Calculated properties

compound & space group & experiment & functional & result \\
\hline
LaIrSbO & P4/nmm, No. 129 & - & r2SCAN & unscreened Drude plasma frequency ħω_p 3.09 eV; lowest of the three principal unscreened plasma energies 0.80 eV; energy of the lowest plasmon mode 13.69 eV; onset of interband transitions 0.56 eV; total solar absorptance of an opaque surface 62 %; luminous transmittance of a 10 nm thick film 33 % \\
Sr$_2$LaAg$_6$ & P6/mmm, No. 191 & - & r2SCAN & unscreened Drude plasma frequency ħω_p 3.83 eV; lowest of the three principal unscreened plasma energies 3.23 eV; energy of the lowest plasmon mode 8.56 eV; plasmonic quality factor −ε$_1$/ε$_2$ at 633 nm 0.73; total solar absorptance of an opaque surface 35 %; luminous transmittance of a 10 nm thick film 39 % \\
Mg$_2$Co$_5$B$_4$ & Fmmm, No. 69 & - & r2SCAN & unscreened Drude plasma frequency ħω_p 2.74 eV; lowest of the three principal unscreened plasma energies 1.79 eV; energy of the lowest plasmon mode 18.46 eV; total solar absorptance of an opaque surface 48 %; luminous transmittance of a 10 nm thick film 29 %; spectral extent of optical hyperbolicity 0.00 eV \\
NiGa$_2$Al$_6$ & Immm, No. 71 & - & r2SCAN & unscreened Drude plasma frequency ħω_p 5.09 eV; lowest of the three principal unscreened plasma energies 4.83 eV; energy of the lowest plasmon mode 15.21 eV; total solar absorptance of an opaque surface 41 %; luminous transmittance of a 10 nm thick film 9 %; spectral extent of optical hyperbolicity 0.00 eV \\
Y3RhPt2In2Sn & Amm2 & - & r2SCAN & unscreened Drude plasma frequency ħω_p 3.62 eV; lowest of the three principal unscreened plasma energies 2.82 eV; energy of the lowest plasmon mode 13.75 eV; total solar absorptance of an opaque surface 49 %; luminous transmittance of a 10 nm thick film 24 %; spectral extent of optical hyperbolicity 0.00 eV \\
CaCo2AsP & I4mm & - & r2SCAN & unscreened Drude plasma frequency ħω_p 4.21 eV; lowest of the three principal unscreened plasma energies 4.00 eV; energy of the lowest plasmon mode 17.94 eV; total solar absorptance of an opaque surface 49 %; luminous transmittance of a 10 nm thick film 32 %; spectral extent of optical hyperbolicity 0.00 eV \\
Ca$_3$Pd$_2$Pt & P4/mmm, No. 123 & - & r2SCAN & unscreened Drude plasma frequency ħω_p 4.02 eV; lowest of the three principal unscreened plasma energies 3.79 eV; energy of the lowest plasmon mode 9.99 eV; plasmonic quality factor −ε$_1$/ε$_2$ at 633 nm 1.4; total solar absorptance of an opaque surface 32 %; luminous transmittance of a 10 nm thick film 44 % \\
Y$_3$AlN & Pm-3m, No. 221 & - & r2SCAN & unscreened Drude plasma frequency ħω_p 3.22 eV; energy of the lowest plasmon mode 0.72 eV; onset of interband transitions 1.06 eV; photon-energy span of the clear window above the plasmon 0.34 eV; total solar absorptance of an opaque surface 51 %; luminous transmittance of a 10 nm thick film 21 % \\
Y9Mg5Pt4 & P4/mmm & - & r2SCAN & unscreened Drude plasma frequency ħω_p 2.66 eV; lowest of the three principal unscreened plasma energies 2.30 eV; energy of the lowest plasmon mode 11.88 eV; plasmonic quality factor −ε$_1$/ε$_2$ at 633 nm 0.26; total solar absorptance of an opaque surface 42 %; luminous transmittance of a 10 nm thick film 34 % \\
MgMnCu$_4$Ga$_2$ & P4/mmm, No. 123 & - & r2SCAN & unscreened Drude plasma frequency ħω_p 6.39 eV; lowest of the three principal unscreened plasma energies 5.85 eV; energy of the lowest plasmon mode 14.23 eV; plasmonic quality factor −ε$_1$/ε$_2$ at 633 nm 0.17; total solar absorptance of an opaque surface 36 %; luminous transmittance of a 10 nm thick film 29 % \\
Sn$_2$PTe & R-3m, No. 166 & - & r²SCAN+rVV10 & unscreened Drude plasma frequency ħω_p 6.21 eV; lowest of the three principal unscreened plasma energies 5.54 eV; energy of the lowest plasmon mode 15.74 eV; plasmonic quality factor −ε$_1$/ε$_2$ at 633 nm 0.43; total solar absorptance of an opaque surface 32 %; luminous transmittance of a 10 nm thick film 11 % \\
AgSn$_2$SbTe$_4$ & P2/m, No. 10 & - & r²SCAN+rVV10 & unscreened Drude plasma frequency ħω_p 2.53 eV; lowest of the three principal unscreened plasma energies 1.89 eV; energy of the lowest plasmon mode 15.22 eV; plasmonic quality factor −ε$_1$/ε$_2$ at 633 nm 0.44; total solar absorptance of an opaque surface 32 %; luminous transmittance of a 10 nm thick film 18 % \\
Ba$_2$Au$_4$InSn$_3$ & P-4m2, No. 115 & - & r2SCAN & unscreened Drude plasma frequency ħω_p 4.91 eV; lowest of the three principal unscreened plasma energies 4.16 eV; energy of the lowest plasmon mode 10.85 eV; plasmonic quality factor −ε$_1$/ε$_2$ at 633 nm 0.35; total solar absorptance of an opaque surface 39 %; luminous transmittance of a 10 nm thick film 32 % \\
Ca2CuZn & P4/mmm & - & r2SCAN & unscreened Drude plasma frequency ħω_p 6.05 eV; lowest of the three principal unscreened plasma energies 6.00 eV; energy of the lowest plasmon mode 11.22 eV; plasmonic quality factor −ε$_1$/ε$_2$ at 633 nm 1.1; total solar absorptance of an opaque surface 29 %; luminous transmittance of a 10 nm thick film 55 % \\
TbIrGe & Pnma, No. 62 & - & r2SCAN & unscreened Drude plasma frequency ħω_p 2.87 eV; lowest of the three principal unscreened plasma energies 2.41 eV; energy of the lowest plasmon mode 17.26 eV; total solar absorptance of an opaque surface 52 %; luminous transmittance of a 10 nm thick film 31 %; spectral extent of optical hyperbolicity 0.00 eV \\
Ti & R-3m & Ti (P63/mmc): plasma energy 2.52 eV (Drude fit by eye to infrared optical constants) & r2SCAN & unscreened Drude plasma frequency ħω_p 3.99 eV; lowest of the three principal unscreened plasma energies 3.65 eV; energy of the lowest plasmon mode 6.52 eV; plasmonic quality factor −ε$_1$/ε$_2$ at 633 nm 0.12; total solar absorptance of an opaque surface 40 %; luminous transmittance of a 10 nm thick film 20 % \\
Ti$_2$TaSe$_6$ & P-31m, No. 162 & - & r²SCAN+rVV10 & unscreened Drude plasma frequency ħω_p 2.89 eV; lowest of the three principal unscreened plasma energies 1.08 eV; energy of the lowest plasmon mode 20.25 eV; total solar absorptance of an opaque surface 59 %; luminous transmittance of a 10 nm thick film 55 %; spectral extent of optical hyperbolicity 0.10 eV \\
Sr$_6$Ag$_5$Au & Cmmm, No. 65 & - & r2SCAN & unscreened Drude plasma frequency ħω_p 5.23 eV; lowest of the three principal unscreened plasma energies 5.16 eV; energy of the lowest plasmon mode 9.84 eV; total solar absorptance of an opaque surface 39 %; luminous transmittance of a 10 nm thick film 42 %; spectral extent of optical hyperbolicity 0.00 eV \\
MoCoRu$_2$ & P4/mmm, No. 123 & - & r2SCAN & unscreened Drude plasma frequency ħω_p 5.45 eV; energy of the lowest plasmon mode 10.12 eV; plasmonic quality factor −ε$_1$/ε$_2$ at 633 nm 0.23; total solar absorptance of an opaque surface 28 %; luminous transmittance of a 10 nm thick film 7 %; mean imaginary dielectric constant ε₂ due to interband transitions at wavelengths of 800 to 2500 nm 81 \\
Sr$_2$AgAu$_6$Ga & C2/m, No. 12 & - & r2SCAN & unscreened Drude plasma frequency ħω_p 4.18 eV; lowest of the three principal unscreened plasma energies 3.28 eV; plasmonic quality factor −ε$_1$/ε$_2$ at 633 nm 0.50; total solar absorptance of an opaque surface 36 %; luminous transmittance of a 10 nm thick film 30 %; spectral extent of optical hyperbolicity 0.00 eV \\
CeRu2Si2 & I4/mmm & - & r2SCAN & unscreened Drude plasma frequency ħω_p 3.29 eV; lowest of the three principal unscreened plasma energies 2.70 eV; energy of the lowest plasmon mode 16.50 eV; total solar absorptance of an opaque surface 47 %; luminous transmittance of a 10 nm thick film 24 %; spectral extent of optical hyperbolicity 0.00 eV \\
VMoP & Pnma & - & r2SCAN & unscreened Drude plasma frequency ħω_p 3.78 eV; lowest of the three principal unscreened plasma energies 3.22 eV; energy of the lowest plasmon mode 22.62 eV; plasmonic quality factor −ε$_1$/ε$_2$ at 633 nm 0.18; total solar absorptance of an opaque surface 35 %; luminous transmittance of a 10 nm thick film 16 % \\
Ca$_2$Ni$_4$PtAs$_3$ & P-4m2, No. 115 & - & r2SCAN & unscreened Drude plasma frequency ħω_p 4.04 eV; lowest of the three principal unscreened plasma energies 2.64 eV; energy of the lowest plasmon mode 15.64 eV; plasmonic quality factor −ε$_1$/ε$_2$ at 633 nm 0.38; total solar absorptance of an opaque surface 41 %; luminous transmittance of a 10 nm thick film 34 % \\
YScAl$_4$ & F-43m, No. 216 & - & r2SCAN & unscreened Drude plasma frequency ħω_p 3.88 eV; energy of the lowest plasmon mode 14.78 eV; total solar absorptance of an opaque surface 41 %; luminous transmittance of a 10 nm thick film 15 %; mean imaginary dielectric constant ε₂ due to interband transitions at wavelengths of 800 to 2500 nm 29 \\